DFT results

In the lab, VSn2 (Fddd) shows a volume of 20.24 Å³/atom (diffraction). Within PBEsol, hexagonal VSn2 (P6_222) is found to have a volume per atom of 19.0 Å³/atom.
Within PBEsol, monoclinic BaSrIr2Rh4In8 (P2/m) is found to have a volume per atom of 21.5 Å³/atom.
Within PBEsol, orthorhombic ZrTiTa2N4 (Pmm2) (-1% biaxial strain parallel to (001)) is found to have a volume per atom of 10.4 Å³/atom.
orthorhombic Mg3Zn2Se2Te3 (Imm2) was studied in vdW-DF-C09, where its volume per atom equals 28.6 Å³/atom.
tetragonal Sc4Mn4PbSi3 (I4mm) (ferromagnetic (110) planes stacked antiferromagnetically) was studied in HSE06, where its volume per atom equals 18.8 Å³/atom.
Experiment gives unstrained HfN (Fm-3m) a volume of 11.53 Å³/atom (diffraction). HfN (P63/mmc) (-1.5% uniaxial strain along [0001]) was studied in PBEsol, where its volume per atom equals 11.4 Å³/atom.
MgZn5Se2Te4 (P3m1) (-1.2% biaxial strain in the (0001) plane) was studied in HSE06, where its volume per atom equals 27.2 Å³/atom.
orthorhombic Cd8SeTe7 (Pmm2) was studied in r2SCAN+D4+SOC, where its volume per atom equals 34.0 Å³/atom.